Computed values

With r2SCAN+U, we obtain for AgFePdF6 (Pmma) a ΔE$_{f}$ of -1.9 eV atom⁻¹.
Calculations on LiCuCr$_{2}$S$_{4}$ (Imma) with r2SCAN yield a theoretical density of 3.97 g/cm³, an energy above the convex hull of competing phases of 21 meV/atom and a cohesive energy (E$_{coh}$) of 4.05 eV atom⁻¹.
Calculations on Co$_{4}$Sb$_{2}$O$_{7}$ (P3m1) with r2SCAN+U yield a net spin moment of 0.0 μB per atom.
Calculations on CsMnHP3O10 (C2) with r2SCAN+U yield a ΔE$_{f}$ of -2.3 eV atom⁻¹.
With r2SCAN, we obtain for potassium nonachlorodimolybdate(III) (R3) a net spin moment of 0.0 μB per atom.
Calculations on Lu2TeO6 (P2/c) with r2SCAN yield a theoretical density of 8.72 g/cm³, an energy above the convex hull of competing phases of 20 meV/atom and a cohesive energy (E$_{coh}$) of 5.84 eV atom⁻¹.
Calculations on potassium pentafluoromanganate(III) (P4/mmm) with r2SCAN+U yield an atomic volume of 17 Å³/atom.
With r2SCAN+rVV10, we obtain for BeHPO4·6H2O (P1) an atomic volume of 8 Å³/atom.
Calculations on Sc$_{2}$Rh$_{6}$B (Fm$\bar{3}$m) with r2SCAN yield a ΔE$_{f}$ of -0.8 eV atom⁻¹.
With r2SCAN+rVV10, we obtain for CsLa$_{2}$CuSe$_{6}$ (C2/m) a ΔE$_{f}$ of -1.5 eV atom⁻¹.
Calculations on RbTlFe2O4 (R-3) with r2SCAN+U yield a largest local moment of 3.68 μ_B, a magnetization of 0.00 T and an energy advantage of parallel spin alignment over the best alternative arrangement of -324 meV per magnetic atom.
With PBE, we obtain for Cs$_{4}$EuBeTe$_{4}$ (I222) a largest local moment of 6.85 μ_B, a magnetization of 0.17 T and an energy advantage of parallel spin alignment over the best alternative arrangement of 0.0 meV per magnetic atom.
With r2SCAN+U, we obtain for NaFeAs$_{2}$O$_{7}$ (P2$_{1}$) a theoretical density of 3.93 g/cm³ and an energy above the convex hull of competing phases of -9 meV/atom.
Calculations on NiZr$_{4}$S$_{8}$ (P2$_{1}$/m) with PBEsol+DMFT at 600 K with a fixed double counting yield a relative DMFT spectral weight of the magnetic ions at the poorer gap edge (taken as 0 for no gap or a gap set by a wide band) of 0.0 %.
With r2SCAN, we obtain for CuMn$_{7}$O$_{12}$ (Imm2) a largest local moment of 4.28 μ_B, a magnetization of 0.97 T, a magnitude of the spin polarisation P at the Fermi energy of 100 % and an energy advantage of parallel spin alignment over the best alternative arrangement of -12 meV per magnetic atom.
Calculations on Na$_{2}$Ir$_{3}$Pt$_{3}$B$_{4}$ (P6/mmm) with r2SCAN yield an atomic volume of 13 Å³/atom.
Calculations on Cs$_{3}$MnBr$_{5}$ (I4/mcm) with PBE yield an atomic volume of 42 Å³/atom. When it is measured, the volume is 39.83 Å³/atom (diffraction).
With r2SCAN, we obtain for beryllium oxide (Cmc2$_{1}$) a shear modulus μ of 160 GPa and a modulus of elasticity of 387 GPa. When BeO (P63mc) is measured, the shear modulus is 143 GPa (ceramic, not fully dense, 2.84 g/cm3, ultrasonic velocity) and the Young's modulus is 300 GPa (ceramic, sintered).
Calculations on ordered Ba$_{0.5}$Sr$_{0.5}$CoO$_{3}$ (P$\bar{6}$m2) with r2SCAN+U yield a ΔE$_{f}$ of -1.9 eV atom⁻¹.
Calculations on La$_{2}$MnPdO$_{6}$ (P2$_{1}$/c) with r2SCAN+U yield a largest local moment of 3.76 μ_B and a magnetization of 0.00 T.
With PBE, we obtain for K3P (P63/mmc) a ΔE$_{f}$ of -0.2 eV atom⁻¹.
With r2SCAN, we obtain for K2HgIn2O5 (P-1) a ΔE$_{f}$ of -1.5 eV atom⁻¹.
With HSE06, we obtain for LiGeN (R$\bar{3}$m) a theoretical smallest direct gap of 2.44 eV.
Calculations on Li4Mg2AlSi (P-4m2) with HSE06 yield a theoretical band gap E$_{g}$ of 0.0 eV.